- Re$_3$Fe$_3$Pt$_2$ (Amm2, orthorhombic): MACE-MPA-0 (machine-learned potential) volume 14 Å³ per atom
- BaPb$_3$ (Pm$\bar{3}$m, cubic): AM05 volume 33 Å³ per atom
- bcc Rb: optB88-vdW volume 71 Å³ per atom [observed: volume 88.56 Å³/atom (90 K, diffraction)]
- rock-salt TiN (Fm-3m), +0.8% uniaxial strain along [001]: MEAM (force field) volume 10 Å³ per atom [observed: unstrained TiN (Fm-3m): volume 9.51 Å³/atom (diffraction)]
- Mg$_3$Zn$_4$O$_7$ (R3m, rhombohedral), R3m-ordered, unlike-pair fraction 43%: rigid-ion Morse (force field) volume 12 Å³ per atom
- SiGe (I-4m2): GFN1-xTB (tight binding) volume 18 Å³ per atom
- V4GaS8 (F-43m): r2SCAN volume 18 Å³ per atom [observed: volume 17.34 Å³/atom (diffraction)]
- A-type Sc$_2$O$_3$, ε_[11$\bar{2}$0] = +2.4%, uniaxial: PET-MAD-S 1.6 (machine-learned potential) volume 11 Å³ per atom [observed: unstrained Sc2O3 (Ia-3): volume 11.92 Å³/atom (diffraction)]
- In$_4$NSb$_3$ (Amm2, orthorhombic): LDA volume 28 Å³ per atom
- InBNP (P3m1): PBE+D3 volume 14 Å³ per atom
- GeO2 (I41/amd): rigid-ion Morse (force field) volume 10 Å³ per atom [observed: GeO2 (P42/mnm): volume 9.26 Å³/atom (diffraction)]
- CrMnTe2 (Pmma), started as Pmma: r2SCAN (remark: doubtful: it relaxed to a cell whose proportions differ from the given one's by over 8%) volume 24 Å³ per atom
- Cd$_3$SeTe$_2$ (P3m1, trigonal), ε_[0001] = -3.6%, uniaxial: bond-order (force field) volume 31 Å³ per atom
- Si$_2$GeSn (P$\bar{4}$m2, tetragonal), -2% (001) biaxial strain: GFN1-xTB (tight binding) volume 25 Å³ per atom
- CaAl$_2$Ge$_2$ (P$\bar{3}$m1, trigonal): PET-OMAD-S (machine-learned potential) volume 21 Å³ per atom [observed: volume 21.68 Å³/atom (293 K, diffraction)]
- CrTa (Cmmm, orthorhombic): PBEsol volume 15 Å³ per atom
- LiPd$_2$Sn (Fm$\bar{3}$m, cubic): PBEsol volume 15 Å³ per atom [observed: volume 15.36 Å³/atom (diffraction)]
- CsPbIBr$_2$ (P4/mmm, tetragonal): r2SCAN volume 45 Å³ per atom
- Sr$_2$TiRuO$_6$ (P4/mmm, tetragonal), -0.75% (001) biaxial strain: PBEsol volume 12 Å³ per atom
- PdCo$_3$ (R$\bar{3}$m, rhombohedral), -2.25% (0001) biaxial strain: MEAM (force field) volume 12 Å³ per atom
- orthorhombic BaTiO$_3$: PET-OMat-S (machine-learned potential) volume 14 Å³ per atom [observed: volume 12.87 Å³/atom (diffraction)]
- MgZnO$_2$ (P3m1, trigonal), +1.6% (0001) biaxial strain: rigid-ion Morse (force field) volume 12 Å³ per atom
- BaSr$_2$O$_3$ (P$\bar{3}$m1, trigonal), P$\bar{3}$m1-ordered, unlike-pair fraction 17%: PBEsol volume 18 Å³ per atom
- ZrTiSe$_4$ (P$\bar{3}$m1, trigonal): LDA volume 22 Å³ per atom [observed: ZrTiSe4 (P2/m): volume 23.13 Å³/atom (diffraction)]
- ZnSn3O4 (I4mm), -2% uniaxial strain along [001]: PBE+U+D3(BJ)-ATM volume 17 Å³ per atom
- KLiTa$_2$O$_6$ (R3, rhombohedral): SevenNet-l3i5 (machine-learned potential) volume 13 Å³ per atom
- TiAuCu$_2$ (P4/mmm, tetragonal), -3% (001) biaxial strain: PBEsol volume 14 Å³ per atom
- hexagonal GaN, +1% (0001) biaxial strain: PBE volume 12 Å³ per atom [observed: unstrained GaN (P63mc): volume 11.52 Å³/atom (diffraction)]
- Cd$_4$S$_3$Te (Amm2, orthorhombic): Stillinger-Weber (force field) volume 27 Å³ per atom
- ScTaMo$_2$ (P2/m, monoclinic): PBE volume 17 Å³ per atom
- HfZrGeSiS$_8$ (I$\bar{4}$, tetragonal): MACE-MPA-0 (machine-learned potential) volume 19 Å³ per atom
- SSi$_3$O$_8$ (C2, monoclinic): PBEsol volume 14 Å³ per atom